HgAg$_{2}$GeS$_{2}$Se$_{2}$ (C2); r2SCAN; unit cell dimension a 13.15 angstrom; b 5.742 angstrom; c-axis length 5.785 angstrom; crystal density 5.988 g/cm3; average nearest-neighbor distance 2.391 angstrom; β angle of the conventional unit cell 115.4 °
H$_{2}$P$_{2}$ZrO$_{6}$ (P-3m1); HSE06+D3; unit cell dimension a 5.443 angstrom; crystal density 2.946 g/cm3; average nearest-neighbor distance 1.520 angstrom; vs experimental value: a = 5.418, c = 5.579 Å (diffraction)
Na2Cu2ZrS4 (C2/m); r2SCAN; unit cell dimension a 13.68 angstrom; b 3.727 angstrom; c-axis length 7.068 angstrom; crystal density 3.915 g/cm3; average nearest-neighbor distance 2.455 angstrom; β angle of the conventional unit cell 112.4 °; vs experimental value: a = 13.657, b = 3.72, c = 7.025 Å (single crystal, 113 K, single-crystal X-ray diffraction, on the paper's own axes)
ScGaAlN3 (P3m1), -1.5% biaxial strain in the (0001) plane; r2SCAN; unit cell dimension a 2.981 angstrom; c-axis length 7.384 angstrom; crystal density 5.367 g/cm3; average nearest-neighbor distance 2.091 angstrom; minimum distance from Al to its nearest neighbors 2.060 angstrom; longest Al bond length in the first coordination shell 2.061 angstrom
ZnO (R3m); r2SCAN; unit cell dimension a 3.226 angstrom; c-axis length 31.42 angstrom; crystal density 5.725 g/cm3; average nearest-neighbor distance 1.971 angstrom; vs experimental value: ZnO (hexagonal, P63mc): density = 5.66 g/cm³
MoTa$_{2}$CN$_{2}$ (Pm); r2SCAN; unit cell dimension a 5.167 angstrom; b 2.887 angstrom; c-axis length 5.224 angstrom; crystal density 12.18 g/cm3; average nearest-neighbor distance 2.069 angstrom; β angle of the conventional unit cell 119.4 °
Si$_{2}$GeSn (P3m1); PBEsol; unit cell dimension a 4.044 angstrom; c-axis length 6.745 angstrom; crystal density 4.302 g/cm3; average nearest-neighbor distance 2.450 angstrom; minimum distance from Ge to its nearest neighbors 2.401 angstrom; longest Ge bond length in the first coordination shell 2.561 angstrom
M-YTaO4 (C2/c), at 3 GPa; HSE06; unit cell dimension a 6.932 angstrom; b 10.87 angstrom; c-axis length 5.028 angstrom; crystal density 7.700 g/cm3; average nearest-neighbor distance 1.953 angstrom; minimum distance from O to its nearest neighbors 1.856 angstrom; vs experimental value: YTaO4 (C2/c): b = 10.931 Å (powder X-ray diffraction, on the paper's own axes); YTaO4 (phase not stated) at ambient pressure: density = 7.5 g/cm³ (Nb-activated phosphor)
Sn2SSeTe2 (P3m1), -2% biaxial strain in the (0001) plane; r²SCAN+D3(BJ); unit cell dimension a 3.861 angstrom; c-axis length 12.80 angstrom; crystal density 6.065 g/cm3; average nearest-neighbor distance 2.754 angstrom; minimum distance from S to its nearest neighbors 2.645 angstrom; longest S bond length in the first coordination shell 2.645 angstrom
AuGeP (R3m); r2SCAN; unit cell dimension a 3.596 angstrom; c-axis length 17.49 angstrom; crystal density 7.646 g/cm3; average nearest-neighbor distance 2.333 angstrom
GdIr2Ga2 (I4/mmm), +2% uniaxial strain along [001]; PBEsol; unit cell dimension a 4.165 angstrom; c-axis length 10.17 angstrom; crystal density 12.82 g/cm3; average nearest-neighbor distance 2.603 angstrom; minimum distance from Ir to its nearest neighbors 2.455 angstrom; longest Ir bond length in the first coordination shell 2.455 angstrom
CdPbNa$_{2}$Cl$_{6}$ (R3), +1.5% strain applied along the [1-100] axis; r2SCAN; unit cell dimension a 7.059 angstrom; c-axis length 18.75 angstrom; crystal density 3.596 g/cm3; average nearest-neighbor distance 2.691 angstrom; minimum distance from Na to its nearest neighbors 2.732 angstrom; longest Na bond length in the first coordination shell 2.890 angstrom
B$_{4}$PAsSb$_{2}$ (I-42m), (001) in-plane biaxial strain of +3%; r2SCAN; unit cell dimension a 5.095 angstrom; c-axis length 9.820 angstrom; crystal density 5.115 g/cm3; average nearest-neighbor distance 2.110 angstrom; minimum distance from Sb to its nearest neighbors 2.255 angstrom; longest Sb bond length in the first coordination shell 2.255 angstrom
VW3 (Fm-3m); r2SCAN; unit cell dimension a 6.244 angstrom; crystal density 16.43 g/cm3; average nearest-neighbor distance 2.704 angstrom; shortest interatomic distance involving W 2.704 angstrom
Sc2FeAuC (P4/mmm), at 4 GPa; r2SCAN; unit cell dimension a 4.539 angstrom; c-axis length 3.587 angstrom; crystal density 7.969 g/cm3; average nearest-neighbor distance 2.204 angstrom; ⟨d$_{NN}$⟩ (Fe site, 2-fold coordination) 1.794 angstrom
Ga$_{2}$At$_{3}$ (I4$_{1}$/amd); r2SCAN; unit cell dimension a 6.690 angstrom; c-axis length 16.91 angstrom; crystal density 6.751 g/cm3; average nearest-neighbor distance 3.364 angstrom; minimum distance from At to its nearest neighbors 3.345 angstrom; longest At bond length in the first coordination shell 3.444 angstrom
Zr2InC (Cm); r2SCAN; unit cell dimension a 5.812 angstrom; b 3.355 angstrom; c-axis length 7.793 angstrom; crystal density 6.978 g/cm3; average nearest-neighbor distance 2.519 angstrom; average distance from C to its 6 nearest neighbors 2.302 angstrom; vs experimental value: Zr2InC (P63/mmc): density = 7.1 g/cm³ (theoretical density from lattice parameters)
chalcopyrite CdGeP2 (I-42d), -0.5% biaxial strain in the (001) plane; HSE06; unit cell dimension a 5.733 angstrom; c-axis length 10.90 angstrom; crystal density 4.578 g/cm3; average nearest-neighbor distance 2.391 angstrom; minimum distance from Cd to its nearest neighbors 2.560 angstrom; longest Cd bond length in the first coordination shell 2.560 angstrom; vs experimental value: unstrained CdGeP2 (chalcopyrite, I-42d): a = 5.741, c = 10.775 Å (298 K), density = 4.48 g/cm³
AgIrCaBaN (Imma), (001) in-plane biaxial strain of +0.5%; r2SCAN; unit cell dimension a 7.573 angstrom; b 7.655 angstrom; c-axis length 7.767 angstrom; crystal density 7.250 g/cm3; average nearest-neighbor distance 2.515 angstrom; minimum distance from Ag to its nearest neighbors 3.319 angstrom
SnCdPb$_{2}$Se$_{4}$ (P2/m); r2SCAN; unit cell dimension a 7.349 angstrom; b 4.250 angstrom; c-axis length 7.393 angstrom; crystal density 7.332 g/cm3; average nearest-neighbor distance 2.959 angstrom; β angle of the conventional unit cell 109.5 °
xenotime-type LuPO$_{4}$, under an applied pressure of 6 GPa; r2SCAN; unit cell dimension a 6.703 angstrom; c-axis length 5.915 angstrom; crystal density 6.747 g/cm3; average nearest-neighbor distance 1.647 angstrom; ⟨d$_{NN}$⟩ (P site, 4-fold coordination) 1.532 angstrom; vs experimental value: LuPO4 (I41/amd) at ambient pressure: density = 6.53 g/cm³; LuPO4 (zircon, I41/amd) at ambient pressure: a = 6.792, c = 5.955 Å
Sn$_{4}$NiCu (R-3m); r2SCAN; unit cell dimension a 4.459 angstrom; c-axis length 22.00 angstrom; crystal density 7.852 g/cm3; average nearest-neighbor distance 2.713 angstrom
HgZn7S6Te2 (P3m1), +2% biaxial strain in the (0001) plane; r2SCAN; unit cell dimension a 4.061 angstrom; c-axis length 25.89 angstrom; crystal density 4.965 g/cm3; average nearest-neighbor distance 2.393 angstrom; minimum distance from Te to its nearest neighbors 2.570 angstrom; longest Te bond length in the first coordination shell 2.645 angstrom
Zr2AgIn (Pmm2); PBEsol; unit cell dimension a 3.088 angstrom; b 5.013 angstrom; c-axis length 5.238 angstrom; crystal density 8.297 g/cm3; average nearest-neighbor distance 3.003 angstrom
Pb7Sn3 (C2/m), +1% biaxial strain in the (001) plane; PBEsol; unit cell dimension a 17.58 angstrom; b 4.994 angstrom; c-axis length 6.847 angstrom; crystal density 10.23 g/cm3; average nearest-neighbor distance 3.393 angstrom; minimum distance from Pb to its nearest neighbors 3.373 angstrom
AlB2-type HfB$_{2}$ (P6/mmm), +1% strain applied along the [1-100] axis; r2SCAN; unit cell dimension a 3.159 angstrom; c-axis length 3.472 angstrom; crystal density 11.13 g/cm3; average nearest-neighbor distance 2.046 angstrom; minimum distance from Hf to its nearest neighbors 2.511 angstrom; longest Hf bond length in the first coordination shell 2.521 angstrom; vs experimental value: unstrained HfB2 (AlB2 type, P6/mmm): density = 11.2 g/cm³ (X-ray density); unstrained HfB2 (ZrB2 type, hexagonal, P6/mmm): a = 3.141, c = 3.47 Å (X-ray diffraction)
Al$_{3}$Cu$_{2}$Y (P6/mmm); r2SCAN; unit cell dimension a 5.311 angstrom; c-axis length 4.033 angstrom; crystal density 5.004 g/cm3; average nearest-neighbor distance 2.622 angstrom; minimum distance from Cu to its nearest neighbors 2.533 angstrom; longest Cu bond length in the first coordination shell 2.533 angstrom
ScGaAl (P-6m2); r2SCAN; unit cell dimension a 4.355 angstrom; c-axis length 3.234 angstrom; crystal density 4.429 g/cm3; average nearest-neighbor distance 2.673 angstrom
Pb3Sn2SeTe4 (I4mm), at 1.5 GPa; r2SCAN; unit cell dimension a 4.483 angstrom; c-axis length 31.68 angstrom; crystal density 7.557 g/cm3; average nearest-neighbor distance 3.102 angstrom; minimum distance from Pb to its nearest neighbors 3.155 angstrom; longest Pb bond length in the first coordination shell 3.279 angstrom
CdSr$_{2}$Sb$_{2}$ (Cmc2$_{1}$); HSE06; unit cell dimension a 4.766 angstrom; b 17.95 angstrom; c-axis length 7.972 angstrom; crystal density 5.174 g/cm3; average nearest-neighbor distance 3.068 angstrom
Al$_{2}$Ca$_{3}$As$_{4}$ (C2/c), (010) in-plane biaxial strain of -2.4%; HSE06; unit cell dimension a 12.69 angstrom; b 10.25 angstrom; c-axis length 6.477 angstrom; crystal density 3.737 g/cm3; average nearest-neighbor distance 2.585 angstrom; minimum distance from Ca to its nearest neighbors 2.835 angstrom; vs experimental value: unstrained Al2Ca3As4 (C2/c): density = 3.71 g/cm³ (X-ray density, X-ray diffraction)
AgIn4AlTe8 (P-42m); r2SCAN; unit cell dimension a 6.278 angstrom; c-axis length 12.55 angstrom; crystal density 5.420 g/cm3; average nearest-neighbor distance 2.734 angstrom